* trigonal Se, (10-10) in-plane biaxial strain of -2.25%: r²SCAN+D4 calculated energy band gap 1.23 eV; vs experiment: unstrained Se (hexagonal selenium, P3121): band gap 1.8 eV (quoted experimental value)
* MoTi2 (Fmmm, No. 69): DFT-HSE06 calculated energy band gap 0.00 eV